First-principles data

Measurements on unstrained ZnSnP2 (I-42d) find a thermal conductivity of 4.2 W/(m K) (polycrystal, 300 K, flash thermal diffusivity).
Task: estimate the PET-OMat-S+D3(BJ) (machine-learned potential) result for chalcopyrite ZnSnP₂ in I4̄2d (+1.6% (100) biaxial strain).
Answer: Tr(κL)/3 at room temperature 37.22 W/(m K), lattice contribution to the thermal conductivity normal to the c axis at room temperature 36.91 W/(m K), c-axis lattice thermal conductivity at room temperature 37.85 W/(m K) and average κL at room temperature (isotopically pure) 42.81 W/(m K)

In the lab, SiF4 (I-43m) shows a volume of 15.83 Å³/atom (diffraction).
Task: estimate the DFT (LDA) result for SiF₄ in I4̄3m.
Answer: volume per atom 12.0 A^3/atom

Task: estimate the DFT (PBEsol) result for Sr₃Zn₃Bi₂AsH₃ in R3 (remark: doubtful).
Answer: static dielectric constant 20.1

Task: estimate the DFT (r2SCAN) result for ZrTiPd in P4/nmm (-1.6% biaxial strain in the (001) plane).
Answer: lattice parameter along the a axis 3.144 angstrom, lattice constant c 10.87 angstrom, D_calc 7.588 g/cm3, average nearest-neighbor distance 2.781 angstrom, smallest first-neighbour distance of zirconium 2.952 angstrom and maximum distance from Zr to its first-shell neighbors 3.468 angstrom

Task: estimate the DFT (PBEsol) result for Rb₂Ba₂AsSb in P4mm.
Answer: calculated smallest direct gap 0.703 eV

Task: estimate the DFT (r2SCAN) result for TiVPd₈ in P4/m.
Answer: net spin moment 0.25 Bohr magnetons per atom

Task: estimate the hybrid DFT (HSE06) result for Hf₃Te₂Se in R32.
Answer: G_VRH 67.98 GPa, Hill-averaged Young's modulus 170.9 GPa, single-crystal elastic constant C11 165.8 GPa, single-crystal elastic constant C12 73.53 GPa, single-crystal elastic constant C13 93.93 GPa and single-crystal elastic constant C33 217.1 GPa

Task: estimate the hybrid DFT (HSE06) result for EuIr₂Ge₂ in Fmmm.
Answer: volume per atom 18.5 A^3/atom

Q: What does CAM-B3LYP+SOC give for K₂InCl₅ in C2?
A: The calculated energy band gap is 7.93 eV.

Task: estimate the r2SCAN+D3(BJ) result for AgAuSrSnCl6 in R3.
Answer: ε∞ (isotropic average) 3.744 and long-wavelength index of refraction (isotropic average) 1.935

Q: What does DFT (PBEsol) give for CoPdSn2 in P-3m1 (on the lattice of CoCuSn2)?
A: The (ρλ)_ab is 7.227 10⁻¹⁶ Ω m² and the ρ × λ parallel to the c axis is 17.41 10⁻¹⁶ Ω m².

Q: What does DFT (r2SCAN) give for Li₄HF₃ in Pm3̄m?
A: The formation energy is -2.48 eV per atom.

Q: What does DFT (PBEsol) give for KPbTlBr₆ in P312?
A: The incompressibility is 11 GPa.

Q: What does SCAN give for SrMg₂Sb₂ in I4/mmm?
A: The strong-absorption edge at α = 10 × 10⁴ cm⁻¹ is 1.873 eV, the spectral reflectance at 589 nm is 45.15 %, the index of refraction at 589 nm is 4.696, the Im(ñ) at 589 nm is 1.343, the index of refraction at 193 nm is 0.747 and the Im(ñ) at 193 nm is 2.104.

Q: What does r2SCAN0 give for CaCu₂O₄ in I4₁/a?
A: The calculated energy band gap is 3.19 eV.

Q: What does PET-OMAD-S (machine-learned potential) give for NiCu3Ag2 in P-3m1 (+2% uniaxial strain along [0001], other dimensions held)?
A: The lowest zone-center optical phonon frequency (negative if imaginary) is 45.81 cm-1.

Q: What does PBEsol0 give for AgCuIn₂S₄ in I4̄ (at p = 4 GPa)?
A: The calculated smallest direct gap is 2.001 eV.

Q: What does DFT (r2SCAN) give for BaSrTe₂ in P4/mmm (+2% strain applied along the [001] axis)?
A: The mean transverse strain ε_trans is -0.228 %.

Task: estimate the TASK result for VFeCoAl in F4̄3m (remark: doubtful).
Answer: electronic density of states near the Fermi level (within about 0.2 eV) 0.588 states/eV per atom, Fermi velocity averaged over the Fermi surface 2.903 10⁵ m/s, spin polarization around the Fermi energy 6.12 % and highest spin magnetic moment among all atomic sites 1.766 μB

Q: What does DFT (PBEsol) give for Zr₄Ag₄AlGa₃ in Imm2 (remark: doubtful: it relaxed to a cell whose proportions differ from the given one's by over 8%)?
A: The formation energy is -0.38 eV per atom.

Q: What does PBEsol+SOC give for TaAu₃ in Pmmn?
A: The electronic density of states near the Fermi level (within about 0.2 eV) is 0.348 states/eV per atom.

Measurements on CuGaSe2 (chalcopyrite, I-42d) find a band gap of 1.63 eV (298 K, one of two listed values).
Task: estimate the DD-PBE0 result for CuGaSe₂ in P4₂/m.
Answer: calculated energy band gap 3.04 eV

In experiments on Al0.4Ga0.6N (alloy, wurtzite, P63mc), the band gap is 4.22 eV (film, 295 K, optical transmission).
Q: What does AM05 give for Ga3Al2N5 in I-4m2?
A: The calculated smallest direct gap is 2.413 eV.

Q: What does hybrid DFT (HSE06) give for SrCaMg₄Si₂Sn₂ in Amm2?
A: The calculated energy band gap is 0.00 eV.

Q: What does PET-OMat-S (machine-learned potential) give for PtAu₂Cu in Cmmm?
A: The lowest zone-center optical phonon frequency (negative if imaginary) is 44.18 cm-1.

Task: estimate the MACE-MPA-0 (machine-learned potential) result for SiCN2 in Pmn21.
Answer: volume per atom 9.5 A^3/atom

Q: What does DFT (LDA) give for Sc₂SiGeSe₆ in R3 ((0001) biaxial strain, ε∥ = -4.5%, ε⊥ = 0)?
A: The strain energy per atom is 41.30 meV per atom and the mean in-plane stress (negative in compression) is -6.942 GPa.

Task: estimate the PBEsol+D3 result for In₂Ga₂AsP₂Sb in P2.
Answer: volume per atom 25.3 A^3/atom

Q: What does HSE06+D3(BJ) give for HfTi₄S₄Se₆ in P3m1?
A: The calculated energy band gap is 0.00 eV.

Q: What does DFT (r2SCAN) give for half-Heusler ZrCoAs (+1.2% (001) biaxial strain) (remark: without LO-TO splitting)?
A: The highest phonon wavenumber at q = 0 (without LO–TO splitting) is 251 cm-1.

Q: What does DFT (r2SCAN) give for LaZrC in Pmmn (remark: doubtful)?
A: The directionally averaged bare plasma frequency is 3.000 eV.

Task: estimate the hybrid DFT (HSE06) result for Hf₃TiC₂N₂ in P4mm.
Answer: electronic density of states near the Fermi level (within about 0.2 eV) 0.188 states/eV per atom